Calculated properties

1. rock salt germanium selenide: SCAN volume per atom 22.0 Å3/atom; vs measured: GeSe (Pnma): volume = 22.91 Å³/atom (diffraction)
2. Cr2Tl (I4/mmm), uniaxial strain ∥ [001]: +1%: DFT-PBEsol volume per atom 14.7 Å3/atom